First-principles data

formula; space group; system; functional; remark; result; measured
In₈BiSb; P3̄m1; 1 + 1 superlattice; hybrid DFT (HSE06); -; calculated E_gap 0.00 eV; -
HfPdRuCu; P4/mmm; 2 + 2 superlattice; DFT (r2SCAN); -; mean atomic volume 14.9 Å3/atom; -
MgO; Fm-3m; -; DFT (r2SCAN); -; mean atomic volume 9.3 Å3/atom; volume 9.33 Å³/atom (diffraction)
LiBS₂; I4̄2d; -; DFT (LDA); -; "hole effective mass (harmonic mean over directions) 0.467 m_0; Hill-averaged shear modulus G_H 38.13 GPa; Hill-averaged Young's modulus 98.51 GPa; second-order elastic constant C11 146.3 GPa; second-order elastic constant C12 38.25 GPa; second-order elastic constant C13 65.53 GPa"; -
La₂ZrTiSi₂; P4̄m2; -; MACE-MPA-0 (machine-learned potential); -; ΔE_f -0.60 eV atom⁻¹; -
Sn₃Se; Pmm2; -; DFT-PBEsol; -; ΔE_f -0.19 eV atom⁻¹; -
NaLaNiCuAs2; P3m1; 1 + 1 superlattice; DFT-PBEsol; -; ΔE_f -0.65 eV atom⁻¹; -
CoSe; -; sheet; HSEsol; -; calculated E_gap 0.00 eV; -
ScTlCu₂O₄; P6̄m2; 2 + 2 superlattice; MACE-MPA-0 (machine-learned potential); -; bulk modulus B_0 115 GPa; -
Sr2Mg4CuAu; C2/m; 2 + 2 superlattice; DFT (r2SCAN); -; "mass per unit volume 4.301 g/cm^3; average nearest-neighbour interatomic distance 2.891 Å; lattice parameter a 11.35 Å; cell length b 4.348 Å; unit cell dimension c 16.68 Å; β (conventional cell) 90.01 deg"; -
Cu₃Ag₃In₂; R3̄m; 2 + 2 superlattice; DFT-PBEsol; -; ΔE_f 0.02 eV atom⁻¹; -
La2AgPb; Fm-3m; -; AM05; -; calculated E_gap 0.00 eV; -
AgGaSeS; Pmm2; 3 + 3 superlattice; hybrid DFT (HSE06); -; ΔE_f -0.57 eV atom⁻¹; -
MnFe₂Ge; P4/mmm; -; PET-OMat-S (machine-learned potential); -; mean atomic volume 12.2 Å3/atom; -
TaCoNiAl; F4̄3m; 1 + 1 superlattice; DFT-PBEsol; -; bulk modulus B_0 218 GPa; -
AgAuIn₄; P6̄m2; 1 + 1 superlattice; SOGGA; -; DOS within ~0.4 eV of E_F 0.356 states/eV per atom; -
Ca₂La₂Zn₂Al; R3m; 4 + 4 superlattice; DFT (r2SCAN); -; mean atomic volume 28.6 Å3/atom; -
TiRu2; Cmmm; -; DFT-PBEsol; -; "transverse wave speed c_T in a polycrystalline solid 2.700 km/s; elastic-constant Debye temperature T_D 375.5 K"; -
MoCr₅Al₂; P4̄m2; -; DFT (r2SCAN); -; ΔE_f 0.10 eV atom⁻¹; -
TiVB₂; C2/m; 2 + 2 superlattice; PET-OMAD-S (machine-learned potential); -; ΔE_f -0.89 eV atom⁻¹; -
Mg₂Ag₂AsP; P4/nmm; 2 + 2 superlattice; DFT (LDA); doubtful: it includes the strain energy of another functional's geometry; ΔE_f -0.27 eV atom⁻¹; -
Nb6TeS; P-3; 3 + 3 superlattice; DFT (r2SCAN); -; mean atomic volume 17.3 Å3/atom; -
YTi₂Co; P2₁/m; -; optB88-vdW; -; DOS within ~0.4 eV of E_F 1.279 states/eV per atom; -
HfRh₂AsP; P3̄m1; 2 + 2 superlattice; PET-OMat-S (machine-learned potential); -; "Hill-averaged shear modulus G_H 52.70 GPa; Hill-averaged Young's modulus 142.4 GPa; second-order elastic constant C11 215.7 GPa; second-order elastic constant C12 129.4 GPa; second-order elastic constant C13 131.3 GPa; second-order elastic constant C33 220.4 GPa"; -